Simulation summary

When YBCO (YBa2Cu3O7) (-4.5% biaxial strain in the (010) plane) is calculated with SevenNet-0 (machine-learned potential), the V/N is 13.0 A^3/atom. In experiments on unstrained YBa2Cu3O7 (Pmmm), the volume is 13.30 Å³/atom (diffraction).

When ordered AlSb0.5As0.5 (space group R3m) (-2.4% equibiaxial strain in (0001)) is calculated with PET-OMat-S (machine-learned potential), the V/N is 25.9 A^3/atom.

When TaMo3CN (space group Cm) (+2.25% equibiaxial strain in (001)) is calculated with DFT-PBEsol, the V/N is 12.6 A^3/atom.

When Zr2CN (space group R-3m) (-1.5% equibiaxial strain in (0001)) is calculated with PET-OMAD-S (machine-learned potential), the V/N is 12.0 A^3/atom.

When TaPt2Si3 (space group Pmc21) is calculated with PET-OMat-S (machine-learned potential), the V/N is 15.5 A^3/atom.

When ordered Sc0.6In0.4N (space group I4/mmm) is calculated with PET-OMAD-S (machine-learned potential), the V/N is 11.7 A^3/atom.

We ran DFT (LDA) on MgZn2O3 (space group P3m1) and found that its V/N is 11.5 A^3/atom.

We ran PBE+D3(BJ) on 1T-tantalum disulfide and found that its V/N is 18.5 A^3/atom. Experiment gives TaS2 (Fmm2) a volume of 35.06 Å³/atom (diffraction).

When La2NiAlO6 (space group C2/m) is calculated with DFT-PBE, the V/N is 11.5 A^3/atom.

We ran rSCAN on wurtzite GaN (space group P63mc) and found that its V/N is 11.7 A^3/atom. As measured, it has a volume of 11.52 Å³/atom (diffraction).

When B2NSb (space group Amm2) is calculated with PBE+D3(BJ), the V/N is 13.5 A^3/atom.

When TaPO (space group P21/c) is calculated with MACE-MPA-0 (machine-learned potential), the V/N is 14.4 A^3/atom.

We ran SevenNet-l3i5 (machine-learned potential) on ZnSiPAs (space group R3m) (-2% equibiaxial strain in (0001)) and found that its V/N is 20.4 A^3/atom.

When Pt6TiSi2 (space group P-6) (external pressure of 9 GPa) is calculated with DFT-PBEsol, the V/N is 14.2 A^3/atom.

When ordered Sn0.5Ge0.5 (space group P63mc) is calculated with GFN1-xTB (tight binding), the V/N is 28.3 A^3/atom.

When PtNi6CuAl8 (space group Pmmm) (uniaxial strain ε = -1% along [001]) is calculated with PET-OMat-S (machine-learned potential), the V/N is 12.5 A^3/atom.

We ran r2SCAN+D3(BJ) on ScHO2 (space group Cmc21) (external pressure of 2 GPa) and found that its V/N is 10.2 A^3/atom.

We ran rVV10 on WHf3Se5Te3 (space group P3m1) and found that its V/N is 26.5 A^3/atom.

When SmBCO (samarium barium copper oxide) (-1.2% equibiaxial strain in (001)) is calculated with MACE-MPA-0 (machine-learned potential), the V/N is 13.8 A^3/atom. Measurements on unstrained Ba2SmCu3O7 (Pmmm) find a volume of 13.57 Å³/atom (diffraction).

We ran PBEsol+D3 on CdHgSSe (space group P3m1) (uniaxial strain ε = +0.8% along [0001]) and found that its V/N is 25.6 A^3/atom.

We ran DFT-PBE on KAgN2O4 (space group Cm) and found that its V/N is 19.1 A^3/atom.

We ran rev-vdW-DF2 on TaReS4 (space group P-6m2) and found that its V/N is 18.5 A^3/atom.

We ran DFT-r2SCAN on ordered Ga0.5Al0.5N (space group P3m1) (-1% equibiaxial strain in (0001)) and found that its V/N is 10.9 A^3/atom.

When CdSnO2 (space group P4mm) (external pressure of 0.5 GPa) is calculated with PBE+D3(BJ), the V/N is 16.6 A^3/atom.

When TaWCo3Cu (space group R3m) (+0.5% equibiaxial strain in (0001)) is calculated with DFT-PBE, the V/N is 12.7 A^3/atom.

When SnC3 (space group P-6m2) is calculated with PET-OMat-S+D3(BJ) (machine-learned potential), the V/N is 15.5 A^3/atom.

We ran DFT-r2SCAN on Pt3NiGe2Si2 (space group Pm) (+3% equibiaxial strain in (100)) and found that its V/N is 15.5 A^3/atom.

When TiTaSiGe (space group Pmmm) (+2% equibiaxial strain in (001)) is calculated with DFT-r2SCAN, the V/N is 16.1 A^3/atom.

We ran DFT-r2SCAN on AuAgZn2 (space group Fm-3m) and found that its V/N is 15.5 A^3/atom. Measurements on AuAgZn2 (Fm-3m) find a volume of 15.60 Å³/atom (diffraction).

When ZrNb5N6 (space group P-6m2) is calculated with PET-MAD-S 1.6 (machine-learned potential), the V/N is 10.9 A^3/atom.

We ran DFT-r2SCAN on InGa2AlAs4 (space group R3m) and found that its V/N is 24.2 A^3/atom.

We ran MACE-MPA-0 (machine-learned potential) on PZT 50/50 (space group Pmm2) (+0.75% equibiaxial strain in (010)) (remark: doubtful: it relaxed to a cell whose proportions differ from the given one's by over 8%) and found that its V/N is 14.9 A^3/atom.